DFT results

Task: estimate the PBE0 result for K2HgSiTe4 [I-42m] (+1.5% uniaxial strain along [001]).
Answer: theoretical lowest direct bandgap 2.364 eV, ΔE vs. the undeformed cell 1.010 meV atom⁻¹ and axial stress under uniaxial loading (tensile positive) 0.766 GPa

Task: estimate the MGGAC result for the lead hafnium zirconium fluoride Pb₂HfZrF₁₂ [C222] (remark: doubtful).
Answer: reciprocal of the direction-averaged inverse hole effective mass 0.957 m0

Q: What does PBEsol give for the Ta-Ir-Rh-Al compound Ta₄IrRhAl₆ [P-3m1]?
A: The V/N is 15.2 Å³ per atom.

Q: What does PET-OMAD-S (machine-learned potential) give for Si₅CSn₄ [R3m]?
A: The B0 is 70 GPa.

Task: estimate the r²SCAN result for the tantalum tungsten boride Ta₃WB₃ [R3m].
Answer: V/N 12.9 Å³ per atom

Task: estimate the PBEsol result for the cadmium mercury zinc telluride CdHgZn₂Te₄ [Pm].
Answer: theoretical bandgap 0.36 eV

Q: What does r²SCAN give for Ga3AlAs3Sb [R3m] (+2.4% biaxial strain in the (0001) plane)?
A: The theoretical lowest direct bandgap is 0.189 eV.

Task: estimate the PBEsol result for the titanium tantalum aluminum nitride Ti₃TaAl₂N₂ [P-3m1] (-1.5% uniaxial deformation along [11-20]).
Answer: V/N 12.9 Å³ per atom

Task: estimate the mBJ result for Li₅HF₄ [R-3m] (under biaxial strain of +4.5% in the (0001) plane).
Answer: conduction-band effective mass 0.92 m0

Q: What does HSE06 give for the potassium cobalt sulfide KCo₂S₂ [I4/mmm]?
A: The formation energy is -0.92 eV per atom.

Task: estimate the LDA result for the iron cobalt ruthenium germanide FeCoRuGe [P3m1] (P3m1-ordered, unlike-pair fraction 33%).
Answer: magnetic moment per atom 1.10 μB per atom
In the lab, FeCoRuGe (F-43m) shows a saturation moment per atom of 1.25 μB (5 K, isothermal magnetisation).

Task: estimate the PBEsol result for the scandium manganese zinc nitride Sc₆MnZnN₂ [R32].
Answer: formation energy -0.88 eV per atom

Q: What does HSE06 give for α-PbO2 [Pbcn]?
A: The theoretical lowest direct bandgap is 0.182 eV.

Task: estimate the MACE-MPA-0 (machine-learned potential) result for RhPt5Ru4 [P4/mmm].
Answer: formation energy 0.05 eV per atom

Q: What does evGW@r2SCAN give for the lithium scandium hafnium oxide LiScHf₂O₆ [R3]?
A: The theoretical lowest direct bandgap is 7.898 eV.

Q: What does HSE06 give for Li₂InAlSSe₃ [P1]?
A: The V/N is 23.8 Å³ per atom.

Task: estimate the HSE06 result for Al₅NPAs₃ [R3m].
Answer: length of lattice vector a 3.814 Å, c-axis length 46.86 Å, crystal density 3.416 g/cm3, mean nearest-neighbour distance 2.264 Å, distance from arsenic to the closest atom in its first coordination shell 2.387 Å and distance from As to its farthest first-shell neighbor 2.443 Å

Q: What does HSE06 give for CuFeO2 [P63/mmc] (spins up-up-down-down)?
A: The magnetic moment per atom is 0.00 μB per atom.
In the lab, CuFeO2 (delafossite, rhombohedral, R-3m) shows a saturation moment per atom of 1.25 μB (powder, in a saturating field, 8 K, pulsed-field magnetization).

Task: estimate the MACE-MPA-0 (machine-learned potential) result for Au4AgGa [Cmmm].
Answer: lowest q = 0 optical phonon frequency ν_opt (minus sign if imaginary) 51.68 cm⁻¹

Task: estimate the rVV10 result for C₁₉H₁₄F₆N₂ [P-1] (at 1.5 GPa) (remark: doubtful: the cell isn't fully relaxed).
Answer: V/N 9.1 Å³ per atom
Experimentally, C19H14F6N2 (P-1) at ambient pressure has a volume of 10.38 Å³/atom (90 K, diffraction).

Q: What does DD-r2SCANH give for moganite (SiO₂) (-3% uniaxial deformation along [100])?
A: The theoretical bandgap is 10.42 eV.
In the lab, unstrained SiO2 (phase not stated) shows a band gap of 9.0 eV (indirect).

Q: What does SCAN+rVV10 give for the Y-Au-Cd compound Y₂AuCd [Fm-3m]?
A: The density of electronic states g(E) within roughly 0.2 eV on either side of the Fermi level is 0.571 states/eV per atom and the ⟨vF⟩ is 5.308 10⁵ m/s.

Task: estimate the r²SCAN result for the lanthanum iron copper germanide La₂FeCuGe₂ [P-6m2].
Answer: magnetic moment per atom 0.47 μB per atom

Q: What does r²SCAN give for the Nb-Mo-Cu compound Nb₃Mo₂Cu₂ [R3m] (at 3 GPa)?
A: The V/N is 15.7 Å³ per atom.

Task: estimate the GW (G0W0@HSE06) result for CCl₂F₂ [Fdd2].
Answer: theoretical bandgap 10.44 eV

Q: What does HSE06 give for BaSrZrTaO₆ [P4₂/mmc] (remark: doubtful: it includes the strain energy of another functional's geometry)?
A: The formation energy is -3.15 eV per atom.

Q: What does MACE-MPA-0 (machine-learned potential) give for the silver aluminum lead oxide AgAlPbO₄ [I-4] (remark: without LO-TO splitting)?
A: The maximum zone-center phonon frequency (no LO-TO splitting) is 772 cm⁻¹.

Q: What does r²SCAN give for BeTiIrAl [F-43m]?
A: The formation energy is -0.76 eV per atom.

Task: estimate the MACE-MPA-0 (machine-learned potential) result for the Ti-Co-Cu compound TiCoCu [Cmcm].
Answer: lowest q = 0 optical phonon frequency ν_opt (minus sign if imaginary) 60.75 cm⁻¹

Task: estimate the OFR2 result for the Ru-Ga compound RuGa₂ [P4/mmm].
Answer: density of electronic states g(E) within roughly 0.2 eV on either side of the Fermi level 0.524 states/eV per atom and ⟨vF⟩ 4.655 10⁵ m/s

Task: estimate the PBEsol result for the Ru-Co-Sn compound Ru₃Co₄Sn₂ [P-3m1] (cell parameters taken from Fe₃Co₄Sn₂).
Answer: magnetic moment per atom 0.26 μB per atom

Q: What does r²SCAN give for Na₂CoF₂Cl₂ [C2/m] (parallel spins)?
A: The magnetic moment per atom is 0.43 μB per atom.